1. ordered LiSn0.5Ge0.5S2 (Cm): r²SCAN formation enthalpy -0.90 eV per atom
2. Ti3Ru2Fe (P4/mmm): r²SCAN formation enthalpy -0.63 eV per atom
3. ThSi2-type USi2: GGA-PBEsol formation enthalpy -0.31 eV per atom [measured: formation enthalpy = -131 kJ/mol (direct-reaction calorimetry)]
4. Hf2Cu2PbSiAs2 (P-4m2): r2SCAN+SOC formation enthalpy -0.34 eV per atom